Relaxed structures from a DFT study of interstitial Ni in ZnO (P63mc)

They can include metastable forms, forms that only their symmetry keeps from distorting, and reference structures, such as a clean host or a free molecule. Many lattices were held, and may come from another functional.

A supercell with the defect (1 Ni, 36 O and 36 Zn atoms, charge +2, net moment 2 μB), relaxed in r2SCAN:
73
Lattice="9.7223 0 0 4.8612 8.4198 0 0 0 10.4402" pbc="T T T"
Zn 6.485 1.9 0.018
Zn 4.866 4.681 0.022
Zn 8.104 4.681 0.022
Zn 6.485 7.486 0.022
Zn 9.703 7.473 0.018
Zn 12.989 7.473 0.018
Ni 1.62 2.806 0.893
O 3.149 1.921 1.922
O 9.808 1.92 1.922
O 11.34 4.573 1.923
O 6.479 1.874 1.984
O 4.865 4.68 1.99
O 8.093 4.68 1.991
O 6.479 7.475 1.99
O 9.716 7.48 1.984
O 12.964 7.48 1.984
Zn 4.846 0.94 2.596
Zn 8.11 0.94 2.595
Zn 6.478 3.75 2.638
Zn 4.867 6.541 2.638
Zn 8.089 6.541 2.638
Zn 11.339 6.532 2.595
Zn 1.617 0.833 2.747
Zn 3.324 3.789 2.747
Zn 9.632 3.788 2.747
O 4.839 0.952 4.558
O 8.129 0.952 4.558
O 6.484 3.763 4.605
O 4.881 6.541 4.605
O 8.088 6.541 4.605
O 11.345 6.522 4.558
O 1.623 0.937 4.674
O 3.244 3.745 4.674
O 9.724 3.744 4.674
Zn 6.485 1.88 5.161
Zn 9.721 7.484 5.161
Zn 12.972 7.483 5.161
Zn 3.252 1.87 5.29
Zn 9.719 1.869 5.291
Zn 4.882 4.691 5.284
Zn 8.088 4.691 5.284
Zn 11.346 4.688 5.29
Zn 6.485 7.467 5.284
O 6.479 1.892 7.137
O 9.7 7.47 7.137
O 12.98 7.47 7.137
O 3.242 1.867 7.281
O 9.715 1.866 7.281
O 4.847 4.669 7.264
O 8.11 4.669 7.264
O 11.34 4.679 7.28
O 6.479 7.495 7.264
Zn 4.905 0.904 7.731
Zn 8.05 0.904 7.731
Zn 11.339 6.6 7.731
Zn 6.478 3.729 7.841
Zn 4.849 6.551 7.841
Zn 8.107 6.551 7.841
Zn 1.617 0.933 7.865
Zn 3.237 3.739 7.864
Zn 9.719 3.739 7.864
O 4.99 0.864 9.723
O 7.978 0.864 9.723
O 11.345 6.696 9.722
O 6.484 3.749 9.828
O 4.868 6.549 9.827
O 8.1 6.548 9.828
O 1.623 1.029 9.926
O 3.164 3.699 9.925
O 9.803 3.698 9.925
Zn 3.463 1.748 10.265
Zn 9.507 1.746 10.266
Zn 11.345 4.932 10.265

A supercell with the defect (1 Ni, 96 O and 96 Zn atoms, charge +2, net moment 2 μB), relaxed in r2SCAN:
193
Lattice="12.9631 0 0 6.4815 11.2264 0 0 0 15.6603" pbc="T T T"
Zn 6.545 1.887 0.005
Zn 9.66 1.886 0.005
Zn 4.86 4.677 0.017
Zn 11.346 4.677 0.017
Zn 12.92 7.532 0.005
Zn 16.249 7.531 0.005
Zn 11.362 10.229 0.005
Zn 17.807 10.229 0.004
Zn 8.103 10.294 0.017
Ni 1.62 2.806 0.836
O 3.151 1.923 1.896
O 13.052 1.922 1.896
O 14.583 4.574 1.896
O 6.463 1.874 1.978
O 9.74 1.874 1.978
O 4.877 4.686 1.986
O 8.101 4.677 1.968
O 11.326 4.686 1.986
O 6.481 7.484 1.967
O 9.721 7.484 1.968
O 12.968 7.467 1.977
O 16.197 7.466 1.977
O 8.101 10.272 1.986
O 11.33 10.304 1.978
O 14.583 10.29 1.97
O 17.836 10.304 1.977
Zn 4.852 0.94 2.607
Zn 8.101 0.932 2.612
Zn 11.35 0.939 2.607
Zn 6.501 3.746 2.628
Zn 9.701 3.746 2.627
Zn 8.101 6.548 2.61
Zn 14.583 6.539 2.607
Zn 4.874 6.563 2.627
Zn 11.328 6.563 2.627
Zn 6.475 9.335 2.627
Zn 9.727 9.335 2.627
Zn 12.964 9.356 2.612
Zn 16.202 9.355 2.612
Zn 1.619 0.836 2.712
Zn 3.326 3.791 2.712
Zn 12.876 3.791 2.712
O 1.621 0.939 4.636
O 8.103 0.942 4.583
O 4.836 0.951 4.568
O 11.369 0.951 4.568
O 3.239 3.742 4.636
O 6.478 3.744 4.596
O 9.726 3.744 4.596
O 12.966 3.742 4.636
O 4.861 6.545 4.596
O 8.102 6.549 4.585
O 11.344 6.546 4.596
O 14.584 6.521 4.568
O 6.485 9.359 4.596
O 9.72 9.359 4.596
O 12.958 9.353 4.583
O 16.21 9.353 4.583
Zn 6.476 1.869 5.222
Zn 9.729 1.87 5.222
Zn 8.103 4.682 5.231
Zn 6.485 7.484 5.231
Zn 9.72 7.484 5.231
Zn 12.968 7.481 5.222
Zn 16.2 7.481 5.222
Zn 11.342 10.298 5.222
Zn 14.585 10.291 5.206
Zn 17.827 10.298 5.223
Zn 3.244 1.871 5.287
Zn 12.962 1.871 5.288
Zn 4.878 4.688 5.263
Zn 11.327 4.688 5.262
Zn 14.584 4.681 5.288
Zn 8.103 10.273 5.263
O 3.235 1.873 7.249
O 6.472 1.87 7.198
O 9.731 1.871 7.198
O 12.967 1.874 7.25
O 4.852 4.673 7.229
O 8.101 4.677 7.205
O 11.35 4.673 7.229
O 14.583 4.672 7.25
O 6.481 7.484 7.205
O 9.722 7.484 7.205
O 12.967 7.476 7.198
O 16.198 7.476 7.198
O 8.101 10.3 7.23
O 11.338 10.298 7.198
O 14.583 10.29 7.179
O 17.828 10.299 7.198
Zn 8.101 0.933 7.804
Zn 6.483 3.741 7.837
Zn 9.719 3.742 7.837
Zn 8.101 6.548 7.838
Zn 4.862 6.551 7.837
Zn 11.341 6.551 7.837
Zn 6.479 9.352 7.837
Zn 9.723 9.352 7.837
Zn 12.964 9.356 7.804
Zn 16.202 9.356 7.804
Zn 1.619 0.933 7.888
Zn 4.864 0.933 7.854
Zn 11.339 0.933 7.855
Zn 3.242 3.743 7.887
Zn 12.96 3.743 7.887
Zn 14.583 6.552 7.855
O 4.857 0.939 9.839
O 8.103 0.933 9.784
O 11.348 0.939 9.839
O 6.479 3.752 9.817
O 9.726 3.752 9.818
O 4.869 6.542 9.817
O 8.102 6.549 9.817
O 11.336 6.542 9.818
O 14.584 6.543 9.839
O 6.492 9.353 9.818
O 9.713 9.353 9.818
O 12.966 9.357 9.784
O 16.202 9.357 9.784
O 1.621 0.941 9.874
O 3.236 3.74 9.873
O 12.968 3.74 9.874
Zn 6.497 1.878 10.409
Zn 9.708 1.878 10.41
Zn 8.103 4.682 10.439
Zn 6.485 7.483 10.44
Zn 9.72 7.483 10.439
Zn 12.951 7.495 10.41
Zn 16.218 7.495 10.409
Zn 11.346 10.275 10.41
Zn 14.585 10.292 10.41
Zn 17.823 10.275 10.41
Zn 3.247 1.868 10.483
Zn 12.958 1.869 10.484
Zn 4.868 4.682 10.46
Zn 11.337 4.682 10.461
Zn 14.584 4.684 10.483
Zn 8.103 10.284 10.46
O 6.503 1.887 12.393
O 9.699 1.888 12.393
O 8.101 4.679 12.427
O 6.483 7.482 12.427
O 9.719 7.482 12.427
O 12.936 7.495 12.393
O 16.229 7.494 12.393
O 11.339 10.262 12.393
O 14.583 10.29 12.396
O 17.827 10.262 12.393
O 3.254 1.863 12.5
O 12.949 1.863 12.501
O 4.847 4.669 12.459
O 11.356 4.669 12.46
O 14.583 4.692 12.501
O 8.102 10.306 12.46
Zn 4.925 0.898 12.95
Zn 11.277 0.897 12.95
Zn 14.583 6.622 12.949
Zn 8.101 0.928 13.024
Zn 6.488 3.742 13.043
Zn 9.714 3.743 13.043
Zn 8.101 6.548 13.042
Zn 4.865 6.554 13.043
Zn 11.337 6.554 13.043
Zn 6.478 9.348 13.043
Zn 9.725 9.347 13.043
Zn 12.969 9.358 13.024
Zn 16.197 9.357 13.024
Zn 1.62 0.934 13.063
Zn 3.241 3.742 13.063
Zn 12.961 3.742 13.064
O 5.023 0.842 14.951
O 11.181 0.842 14.951
O 8.102 0.924 15.006
O 6.464 3.744 15.033
O 9.742 3.744 15.033
O 4.854 6.532 15.033
O 8.103 6.549 15.026
O 11.352 6.532 15.034
O 14.584 6.736 14.951
O 6.493 9.371 15.033
O 9.713 9.371 15.033
O 12.974 9.361 15.006
O 16.194 9.361 15.006
O 1.621 1.04 15.136
O 3.152 3.691 15.135
O 13.054 3.69 15.136
Zn 3.49 1.729 15.481
Zn 12.715 1.727 15.48
Zn 14.585 4.964 15.481
Zn 8.103 4.684 15.649
Zn 6.488 7.481 15.648
Zn 9.718 7.481 15.649
Zn 14.584 10.291 15.648

A supercell with the defect (1 Ni, 36 O and 36 Zn atoms, charge +2, net moment 2 μB), relaxed in HSE06 with r2SCAN's correction to the forces for the k-mesh:
73
Lattice="9.7644 0 0 4.8822 8.4562 0 0 0 10.4873" pbc="T T T"
Zn 6.512 1.905 0.015
Zn 4.886 4.701 0.025
Zn 8.137 4.701 0.025
Zn 6.512 7.516 0.025
Zn 9.747 7.507 0.015
Zn 13.041 7.506 0.015
Ni 1.628 2.819 0.896
O 3.158 1.932 1.924
O 9.858 1.933 1.925
O 11.389 4.587 1.925
O 6.508 1.882 1.993
O 4.888 4.701 2.003
O 8.127 4.701 2.003
O 6.508 7.505 2.003
O 9.759 7.513 1.992
O 13.02 7.513 1.993
Zn 4.872 0.942 2.612
Zn 8.142 0.942 2.612
Zn 11.389 6.566 2.612
Zn 1.626 0.836 2.75
Zn 3.34 3.807 2.75
Zn 6.507 3.766 2.652
Zn 9.675 3.807 2.75
Zn 4.888 6.57 2.652
Zn 8.126 6.57 2.652
O 4.861 0.954 4.582
O 8.163 0.954 4.581
O 6.511 3.777 4.628
O 4.9 6.569 4.628
O 8.124 6.569 4.628
O 11.394 6.551 4.581
O 1.63 0.939 4.685
O 3.258 3.76 4.685
O 9.765 3.76 4.685
Zn 6.513 1.888 5.192
Zn 9.761 7.515 5.192
Zn 13.029 7.515 5.192
Zn 3.263 1.878 5.306
Zn 9.762 1.878 5.305
Zn 4.901 4.709 5.305
Zn 8.123 4.709 5.304
Zn 11.394 4.706 5.306
Zn 6.512 7.5 5.305
O 6.508 1.898 7.177
O 9.745 7.505 7.176
O 13.035 7.505 7.177
O 3.257 1.876 7.307
O 9.759 1.876 7.307
O 4.868 4.69 7.296
O 8.147 4.69 7.296
O 11.39 4.701 7.307
O 6.508 7.529 7.296
Zn 4.925 0.912 7.769
Zn 8.089 0.912 7.77
Zn 11.39 6.627 7.769
Zn 1.625 0.94 7.893
Zn 6.507 3.748 7.876
Zn 3.25 3.755 7.893
Zn 9.763 3.755 7.893
Zn 4.872 6.579 7.876
Zn 8.142 6.579 7.876
O 5.004 0.872 9.772
O 8.018 0.872 9.773
O 11.394 6.716 9.772
O 6.511 3.763 9.875
O 4.886 6.577 9.875
O 8.136 6.577 9.874
O 1.629 1.039 9.975
O 3.17 3.709 9.976
O 9.851 3.71 9.975
Zn 3.476 1.753 10.315
Zn 9.548 1.754 10.317
Zn 11.392 4.952 10.314

A supercell with the defect (1 Ni, 36 O and 36 Zn atoms, charge +2, net moment 2 μB), relaxed in PBEsol with r2SCAN's correction to the forces for the k-mesh:
73
Lattice="9.708 0 0 4.854 8.4074 0 0 0 10.449" pbc="T T T"
Zn 6.474 1.9 0.017
Zn 4.863 4.677 0.023
Zn 8.091 4.676 0.024
Zn 6.477 7.473 0.025
Zn 9.687 7.461 0.017
Zn 12.971 7.46 0.017
Ni 11.323 2.799 0.91
O 3.148 1.916 1.929
O 9.786 1.912 1.929
O 11.324 4.568 1.929
O 6.468 1.872 1.983
O 4.862 4.675 1.99
O 8.078 4.675 1.991
O 6.47 7.46 1.991
O 9.701 7.468 1.984
O 12.945 7.466 1.983
Zn 4.844 0.934 2.603
Zn 8.089 0.932 2.603
Zn 6.469 3.744 2.645
Zn 4.86 6.531 2.646
Zn 8.078 6.531 2.646
Zn 11.322 6.528 2.604
Zn 1.614 0.831 2.741
Zn 3.32 3.784 2.74
Zn 9.618 3.782 2.74
O 4.834 0.95 4.562
O 8.115 0.949 4.562
O 6.475 3.757 4.609
O 4.874 6.533 4.61
O 8.078 6.533 4.61
O 11.329 6.515 4.562
O 1.621 0.936 4.668
O 3.241 3.74 4.668
O 9.71 3.739 4.667
Zn 6.476 1.878 5.174
Zn 9.707 7.473 5.174
Zn 12.954 7.473 5.174
Zn 3.246 1.869 5.288
Zn 9.706 1.868 5.289
Zn 4.874 4.683 5.287
Zn 8.08 4.683 5.287
Zn 11.33 4.68 5.288
Zn 6.477 7.46 5.288
O 6.468 1.888 7.147
O 9.687 7.46 7.147
O 12.959 7.459 7.147
O 3.235 1.865 7.275
O 9.702 1.864 7.275
O 4.841 4.663 7.264
O 8.099 4.662 7.265
O 11.323 4.67 7.275
O 6.469 7.485 7.266
Zn 4.892 0.906 7.744
Zn 8.042 0.906 7.743
Zn 11.322 6.584 7.744
Zn 6.468 3.725 7.847
Zn 4.843 6.541 7.847
Zn 8.094 6.54 7.848
Zn 1.614 0.934 7.871
Zn 3.232 3.733 7.869
Zn 9.706 3.732 7.871
O 4.976 0.866 9.734
O 7.969 0.865 9.732
O 11.328 6.678 9.734
O 6.475 3.745 9.831
O 4.863 6.54 9.831
O 8.087 6.538 9.831
O 1.62 1.017 9.929
O 3.175 3.701 9.924
O 9.778 3.698 9.928
Zn 9.497 1.747 10.289
Zn 3.452 1.752 10.29
Zn 11.331 4.915 10.29
